Computed values

When monoclinic LaPI in C2/m is calculated with HSE06, the theoretical least direct gap is 1.09 eV and the theoretical band gap with spin-orbit coupling is 0.64 eV. We ran HSE06 on rhombohedral TlInS$_{2}$ in R$\bar{3}$m and found that its theoretical least direct gap is 1.87 eV, its density is 6.56 g/cm³ and its energy above competing phases is 26 meV/atom. As measured, TlInS2 (monoclinic layered, C2/c) has a smallest direct gap of 2.28 eV (300 K, optical measurements). When CrVO4-type InPO$_{4}$ is calculated with HSE06, the theoretical least direct gap is 4.75 eV. We ran r²SCAN on orthorhombic Pr$_{2}$AlO$_{3}$N in Immm (remark: 4f levels left out) and found that its theoretical least direct gap is 2.13 eV. We ran HSE06 on ScNb3O6 in R-3 and found that its theoretical least direct gap is 1.04 eV. When triclinic Lu$_{3}$AuO$_{6}$ in P$\bar{1}$ is calculated with HSE06, the theoretical least direct gap is 3.62 eV and the theoretical band gap with spin-orbit coupling is 3.56 eV. We ran HSE06 on Rb3Cr7O12 in C2/m and found that its theoretical least direct gap is 3.62 eV. We ran HSE06 on MgCdAlSi2N5 in I-42d and found that its theoretical least direct gap is 4.36 eV, its theoretical band gap with spin-orbit coupling is 3.93 eV, its density is 4.40 g/cm³ and its energy above competing phases is 91 meV/atom. We ran HSE06 on SnSeS in P3m1 and found that its theoretical least direct gap is 2.18 eV and its theoretical band gap with spin-orbit coupling is 1.52 eV. In experiments on SnSeS (alloy, P-3m1), the band gap is 1.59 eV (nanostructure, diffuse reflectance). When rhombohedral Sn$_{2}$O$_{3}$ in R$\bar{3}$ is calculated with HSE06, the theoretical least direct gap is 3.51 eV. When tetragonal LiBaTeF in P4/nmm is calculated with HSE06, the theoretical least direct gap is 3.38 eV. We ran HSEsol on monoclinic CsAs$_{3}$O$_{6}$ in P2$_{1}$ and found that its theoretical least direct gap is 5.27 eV, its theoretical band gap with spin-orbit coupling is 5.04 eV, its density is 3.85 g/cm³ and its energy above competing phases is 21 meV/atom. We ran PBEsol on tetragonal TlNbO$_{3}$ in P4mm and found that its theoretical least direct gap is 2.55 eV. We ran HSE06 on triclinic ordered Hf$_{1.5}$Zr$_{1.5}$TaO$_{3}$NS$_{4}$ in P1 and found that its theoretical least direct gap is 3.43 eV. We ran r2SCAN+D4 on trigonal Bi$_{3}$Mo$_{4}$Sb$_{3}$Te$_{8}$ in P3 and found that its theoretical least direct gap is 0.82 eV. We ran HSE06 on hexagonal Sr$_{3}$InN$_{3}$ in P6$_{3}$/m and found that its theoretical least direct gap is 1.31 eV and its theoretical band gap with spin-orbit coupling is 1.16 eV.